First-principles data

O1 Zn1 (space group P3m1), biaxial ε_∥ = -1.2%, (0001) plane | Tersoff (force field) (remark: without LO-TO splitting) | highest Γ-point phonon frequency 675 cm^-1; vs observed: unstrained O1 Zn1 (P63mc): highest zone-centre phonon 551.7 cm⁻¹ (single crystal, 10 K, inelastic neutron scattering)
Ag2 Pb1 S4 Zn1 (space group I-4), biaxial ε_∥ = -1%, (001) plane | PBEsol (remark: without LO-TO splitting) | highest Γ-point phonon frequency 296 cm^-1